Computed values

Within PBE+D3(BJ), ordered Hf<sub>0.5</sub>Zr<sub>0.5</sub>S<sub>2</sub> (#11) is found to have a mean interlayer spacing ⟨d⟩ of 5.736 Å.
BaPbH6 (R-3m) was studied in DFT (PBEsol), where its lattice parameter a equals 7.239 Å, its c equals 6.961 Å, its density equals 5.528 g cm⁻³, its average nearest-neighbor distance equals 2.044 Å and its minimum atomic pair distance r<sub>min</sub> equals 1.956 Å.
Within hybrid DFT (HSE06), a neutral Al-site vacancy (site 1 of 4) in ordered AlSe<sub>0.5</sub>S<sub>0.5</sub> (#160) (32-atom supercell) (remark: doubtful) is found to have a calculated widest gap in the density of states around E<sub>F</sub> of 1.091 eV, a total magnetic moment per cell of 0.500 μ_B and a max. atomic spin moment m<sub>s</sub> of 0.024 μ_B.
Experimentally, HoBi (Fm-3m) has a formation enthalpy of -220.6 kJ/mol (powder, 298 K, Knudsen effusion mass spectrometry). NaCl-type HoBi was studied in PET-OMat-S (machine-learned potential), where its ΔE<sub>f</sub> equals -0.81 eV/atom.
Within PBEsol+D3, the (010) surface plane of Bi<sub>3</sub>SbSeTe<sub>5</sub> (#8) (8.6 Å thick) is found to have an ionisation energy of 4.60 eV.
Within AM05, ordered Al<sub>0.5</sub>In<sub>0.5</sub> (#123) is found to have a ρλ figure of merit for basal-plane transport of 5.944 10⁻¹⁶ Ω m² and an out-of-plane (c-axis) ρλ product of 5.079 10⁻¹⁶ Ω m².
A two-dimensional (2D) nanosheet of ordered TaSe<sub>1.25</sub>S<sub>0.75</sub> was studied in DFT (PBEsol), where its average nearest-neighbor distance equals 2.505 Å, its thickness between the outermost atoms equals 3.473 Å, its lattice parameter a equals 6.763 Å, its cell length b equals 11.69 Å and its average distance between Ta and its 6 nearest neighbours equals 2.541 Å.
Within DFT (r2SCAN), a neutral Si vacancy (site 2 of 4) in CSi7 (P-4m2) (32-atom cell) is found to have a mean outward relaxation of the nearest neighbours around the defect of -0.102 Å and a max. displacement of host atoms of 0.102 Å.
A neutral Ti vacancy in TiNbCo4 (F-43m) (24-atom cell) was studied in DFT (PBEsol), where its average DOS within approximately ±0.4 eV of the Fermi level equals 1.410 states/eV per atom and its spin polarization near the Fermi level equals -6.31 %.
A neutral Ge-site vacancy (site 4 of 4) in Ge<sub>4</sub>Si<sub>3</sub>C (#160) (32-atom supercell) was studied in GFN1-xTB (tight binding), where its average DOS within approximately ±0.4 eV of the Fermi level equals 0.243 states/eV per atom.
Li2TaNbO6 (R3) was studied in DFT (PBE), where its lattice parameter a equals 5.190 Å, its c equals 13.96 Å, its density equals 5.868 g cm⁻³, its average nearest-neighbor distance equals 1.938 Å and its average distance between Li and its 6 nearest neighbours equals 2.180 Å.
The (101) surface plane of Ni<sub>2</sub>B (#140) (8.1 Å thick) was studied in DFT (PBE), where its average nearest-neighbor distance equals 2.047 Å, its film thickness (nucleus to nucleus) equals 6.833 Å and its minimum atomic pair distance r<sub>min</sub> equals 1.987 Å.